{"formula": "V5Re2B8", "sg": "Immm", "xc": "DFT-PBE", "formation enthalpy [eV/atom]": -0.69}
{"formula": "Cs2TcF7", "sg": "P4/nmm", "xc": "DFT-r2SCAN", "formation enthalpy [eV/atom]": -2.56}
{"formula": "ordered CsNiI1.5Br1.5", "sg": "P63/mmc", "xc": "r2SCAN+rVV10", "formation enthalpy [eV/atom]": -1.06}
{"formula": "CrVF6", "sg": "R-3", "xc": "DFT-r2SCAN", "formation enthalpy [eV/atom]": -3.19}
{"formula": "CrHfF6", "sg": "I4/mmm", "xc": "DFT-r2SCAN", "formation enthalpy [eV/atom]": -3.53}
{"formula": "ZrMnSi2", "sg": "Immm", "xc": "DFT-r2SCAN", "formation enthalpy [eV/atom]": -0.64}
{"formula": "Gd2RhPt", "sg": "Fm-3m", "xc": "DFT-r2SCAN", "formation enthalpy [eV/atom]": -0.98}
{"formula": "ReF6", "sg": "R-3m", "xc": "r2SCAN+rVV10", "formation enthalpy [eV/atom]": -2.31}
{"formula": "Li2VH4", "sg": "Pbam", "xc": "DFT-r2SCAN", "formation enthalpy [eV/atom]": -0.39}
{"formula": "RbCuO2", "sg": "Cmcm", "xc": "DFT-PBE", "formation enthalpy [eV/atom]": -1.00}
{"formula": "La2NiGe3", "sg": "Fmmm", "xc": "DFT-r2SCAN", "formation enthalpy [eV/atom]": -0.87}
{"formula": "ScOs3B4", "sg": "P63/m", "xc": "DFT-r2SCAN", "formation enthalpy [eV/atom]": -0.36}
{"formula": "Na2C2O5", "sg": "P21", "xc": "DFT-PBEsol", "formation enthalpy [eV/atom]": -1.67}
{"formula": "Ba2MnCl6", "sg": "R-3", "xc": "r2SCAN+U", "formation enthalpy [eV/atom]": -2.46}
{"formula": "Cu3Ag2AuSi", "sg": "R-3m", "xc": "DFT-r2SCAN", "formation enthalpy [eV/atom]": 0.08}
{"formula": "hollandite TiO2", "sg": "I4/m", "xc": "r2SCANh", "formation enthalpy [eV/atom]": -3.30, "expt.": "TiO2 (P42/mnm): formation enthalpy -943.9 kJ/mol, or -3.261 eV/atom (298 K, CODATA review of thermochemical data)"}
{"formula": "zircon-type HoVO4", "xc": "DFT-r2SCAN", "formation enthalpy [eV/atom]": -3.32}
{"formula": "V2O3F4", "sg": "C2/c", "xc": "r2SCAN+U", "formation enthalpy [eV/atom]": -2.61}
{"formula": "InThNSe2", "sg": "P21/m", "xc": "DFT-r2SCAN", "formation enthalpy [eV/atom]": -1.44}
{"formula": "GaGeI3Br2", "sg": "P-1", "xc": "r2SCAN+D4", "formation enthalpy [eV/atom]": -0.57}
{"formula": "Ga(OH)3·H2O", "sg": "Pc", "case": "spin-unpolarized", "xc": "r2SCAN+U+rVV10", "formation enthalpy [eV/atom]": -1.34}
{"formula": "MgSc2S4", "sg": "Fd-3m", "xc": "DFT-r2SCAN", "formation enthalpy [eV/atom]": -2.06}
{"formula": "ordered CsMg0.5Cd0.5Br3", "sg": "Fm-3m", "xc": "r2SCAN+rVV10", "formation enthalpy [eV/atom]": -1.68}
{"formula": "Gd4BiO4Br", "sg": "P42/mmc", "xc": "DFT-r2SCAN", "formation enthalpy [eV/atom]": -3.04}
{"formula": "Ca2CdSb2", "sg": "Cmc21", "xc": "DFT-HSE06", "formation enthalpy [eV/atom]": -0.91}
{"formula": "defect chalcopyrite ZnAl2Se4", "xc": "DFT-PBE", "formation enthalpy [eV/atom]": -0.83}
{"formula": "La3RuI3", "sg": "P21/m", "xc": "DFT-PBE", "formation enthalpy [eV/atom]": -1.12}
{"formula": "UTaB4", "sg": "Cmmm", "xc": "DFT-PBE", "formation enthalpy [eV/atom]": -0.56}
{"formula": "SrFeScO4", "sg": "P21/m", "xc": "r2SCAN+U+rVV10", "formation enthalpy [eV/atom]": -2.89}
{"formula": "K2ZnSi5S12", "sg": "P1", "xc": "r2SCAN+rVV10", "formation enthalpy [eV/atom]": -0.96}
{"formula": "InS", "sg": "Pnnm", "xc": "DFT-r2SCAN", "formation enthalpy [eV/atom]": -0.70, "expt.": "formation enthalpy -138.1 kJ/mol (298.15 K)"}
{"formula": "TaON", "sg": "P213", "xc": "DFT-r2SCAN", "formation enthalpy [eV/atom]": -1.83}